[PBEsol] Hf2TiGe6 [C222, no. 21]: B0 = 128 GPa
[PET-MAD-S 1.6 (machine-learned potential)] GaBP2 [Cm, no. 8]: B0 = 115 GPa
[PET-OMat-S (machine-learned potential)] ZnAuZr2 [Cmmm, no. 65]: B0 = 110 GPa
[r2SCAN] AlCu2Pd [P4/mmm, no. 123]: B0 = 165 GPa
[LDA] PdCa2O4 [Cmmm, no. 65]: B0 = 114 GPa
[PBEsol] Ni3La2Ge [P-6m2, no. 187]: B0 = 97 GPa
[SevenNet-l3i5 (machine-learned potential)] CaCu2In [Pmma]: B0 = 59 GPa
[MACE-MPA-0+D3(BJ) (machine-learned potential)] Sb2SO6 [C2/c, no. 15]: B0 = 37 GPa
[EAM (force field)] Ti4W [C2/m, no. 12]: B0 = 137 GPa
[HSE06] Al3W3Nb2TaTi3 [Imm2, no. 44]: B0 = 191 GPa
[PET-OMAD-S (machine-learned potential)] MgSe [R3m, no. 160]: B0 = 46 GPa [measured: MgSe (Fm-3m): bulk modulus = 62.8 GPa (powder, energy-dispersive X-ray diffraction under pressure)]
[r2SCAN] BiNi4Mn4Sb3 [P-43m, no. 215]: B0 = 105 GPa
[MACE-MPA-0 (machine-learned potential)] IrAgCs2Cl6 [Fm-3m, no. 225]: B0 = 22 GPa
[vdW-DF] Pd2LaSrSb2 [P-3m1, no. 164]: B0 = 59 GPa
[PBEsol] Al3ScInSb5 [Imm2, no. 44]: B0 = 49 GPa
[PBEsol] MoVRuC [P-3m1]: B0 = 278 GPa
[HSE06] Al4AgNi [P4/mmm, no. 123]: B0 = 95 GPa
[PBEsol] Sn4Se7S [R3m]: B0 = 35 GPa
[PBEsol] YLaP2 [P4/mmm, no. 123]: B0 = 83 GPa
[MACE-MPA-0 (machine-learned potential)] GaAu2Y3 [P4/mmm, no. 123]: B0 = 79 GPa
[PBEsol] Cu4IrRh [P4/mmm, no. 123]: B0 = 212 GPa
[SevenNet-l3i5 (machine-learned potential)] Zn4AuAgZr6 [I4/mmm, no. 139] (remark: doubtful: it relaxed to a cell whose proportions differ from the given one's by over 8%): B0 = 110 GPa
[MACE-MPA-0 (machine-learned potential)] Ag2CaSiSeS3 [P1, no. 1] (remark: doubtful: it relaxed to a cell whose proportions differ from the given one's by over 8%): B0 = 36 GPa
[PBEsol] fcc Sn: B0 = 56 GPa [measured: Sn (I41/amd): bulk modulus = 58.2 GPa (cast)]
[LDA] B2CTe [I-42d, no. 122]: B0 = 183 GPa
[GFN1-xTB (tight binding)] Ga7P3As2Sb2 [R3m, no. 160]: B0 = 61 GPa
[rVV10] Zn4TeS3 [Pm]: B0 = 34 GPa
[LDA] IrHfLiSi [F-43m, no. 216]: B0 = 188 GPa
[MACE-MPA-0+D3(BJ) (machine-learned potential)] Cs2P2S5O [Imm2, no. 44]: B0 = 12 GPa
[GFN1-xTB (tight binding)] Pb3MgSe4 [R-3m]: B0 = 81 GPa
[SevenNet-l3i5+D3(BJ) (machine-learned potential)] LaNa2RbI6 [R3, no. 146]: B0 = 14 GPa
[HSE03] CdScLaLi [F-43m, no. 216]: B0 = 44 GPa